Ba2CuAgAs2 [Pmma]; HSE06 hybrid DFT; calculated energy band gap: 0.38 eV
TaIr2Ga2 [I4/mmm]; r2SCAN meta-GGA; atomic volume: 15.1 Å³/atom
Ca3Pb3Bi6Te16 [#166]; r2SCAN+rVV10; calculated energy band gap: 0.00 eV
Ga2GeSe4 [#4]; r2SCAN+rVV10; mass per unit volume: 4.84 g cm⁻³; decomposition energy (negative if stable): 48 meV/atom; energy of cohesion: 3.49 eV per atom
(01-12) PbMg8Si7F48 surface [#148]; r2SCAN meta-GGA (remark: may be polar); γ_surf: 0.70 J m-2
RhTaO4 [I41md]; HSE06 hybrid DFT; calculated minimum direct band gap: 2.76 eV; calculated band gap in the presence of spin-orbit coupling: 2.73 eV
Sr7Mg5Si8O28 [#1]; r2SCAN meta-GGA; enthalpy of formation: -3.20 eV per atom
Ra2MgH2S2 [#62]; HSE06 hybrid DFT; atomic volume: 24.8 Å³/atom
Ti8N5 [#115]; RPBE (remark: −2.46 eV on another face); Cl adsorption energy (RPBE): -2.18 eV
Er7Os4Ag3 [#123]; r2SCAN meta-GGA; mass per unit volume: 12.95 g cm⁻³; decomposition energy (negative if stable): 22 meV/atom; Fermi-level density of states: 0.37 per eV per atom
Ti6C5Sb [P-3m1]; r2SCAN meta-GGA (remark: the magnetic order is undecided); net spin moment: 0.04 μB per atom
(010) Sc2HfGe7Te12 surface [#12]; r2SCAN+rVV10; γ_surf: 0.40 J m-2
Li2Zr5N7 [#139]; DFT (PBEsol); bulk modulus: 221 GPa
AgMgZnAlTe4 [#82]; HSE06 hybrid DFT; calculated minimum direct band gap: 2.44 eV; calculated band gap in the presence of spin-orbit coupling: 2.21 eV
BaAcSiO3N [#14]; r2SCAN meta-GGA; atomic volume: 15.6 Å³/atom
NaNb9C6S6 [P31m]; r2SCAN meta-GGA; mass per unit volume: 5.35 g cm⁻³; energy of cohesion: 6.50 eV per atom; Fermi-level density of states: 0.466 per eV per atom
MnCrHfO7 [#147]; r2SCAN meta-GGA; enthalpy of formation: -2.40 eV per atom
KIrTe2 [#166]; r2SCAN+rVV10; mass per unit volume: 7.31 g cm⁻³; decomposition energy (negative if stable): 52 meV/atom; energy of cohesion: 4.00 eV per atom
B2 RuAl [Pm-3m], (210) surface; r2SCAN meta-GGA; γ_surf: 2.69 J m-2
Pt2GeSi [#26]; r2SCAN meta-GGA (remark: with spin-orbit coupling); decomposition energy (negative if stable): 31 meV/atom
MgBeTe2 [Pna21]; HSE06 hybrid DFT; calculated energy band gap: 3.26 eV
OsSbS [#14], elements: metals; r2SCAN+rVV10; minimum site-exchange energy of two unlike atoms: 6.09 eV
KBaScWO6 [#129]; r2SCAN meta-GGA; enthalpy of formation: -3.01 eV per atom
alpha-Ga2O3 [#167], H interstitial; the study of a defect (r2SCAN, against HSE06's band edges); defect formation enthalpy at mid-gap EF under the growth conditions most favourable to the defect: 0.55 eV
Ga2Ge2AsTe [#160]; r2SCAN+rVV10; net spin moment: 0.00 μB per atom
InGa2AlAs4 [I-42m]; G0W0 from r2SCAN (with r2SCAN's spin-orbit coupling added); calculated G0W0+SOC direct band gap: 1.44 eV; calculated direct QP gap minus fundamental QP gap (G_0W_0, SOC included): 0.00 eV
(11-20) Rb3AuSe2 surface [#167]; r2SCAN+rVV10; γ_surf: 0.27 J m-2
La2In5Te2 [#139]; r2SCAN+rVV10; mass per unit volume: 6.85 g cm⁻³; decomposition energy (negative if stable): 31 meV/atom; energy of cohesion: 3.80 eV per atom; Fermi-level density of states: 0.33 per eV per atom
wurtzite-derived beta-CuGaO2; HSE06 hybrid DFT; calculated minimum direct band gap: 1.55 eV [measured: band gap 1.47 eV (powder, diffuse reflectance absorption edge)]
Zr2Fe3Ni [P63/mmc], (10-11) surface; r2SCAN meta-GGA; γ_surf: 2.37 J m-2
(100) Ca3NF3 surface [#221]; r2SCAN+rVV10; γ_surf: 0.70 J m-2
Hf5Tl2Te2 [#139]; r2SCAN+rVV10; mean specific surface energy of the Wulff polyhedron: 0.74 J m-2; dominant facet family's share of the equilibrium crystal shape (ECS) area: 61 %; flatness of the equilibrium crystal habit: 3.1; particle elongation (Gibbs–Wulff construction): 1; particle sphericity from the Wulff construction: 0.74; ΔEf (5 nm particle): -0.158 eV per atom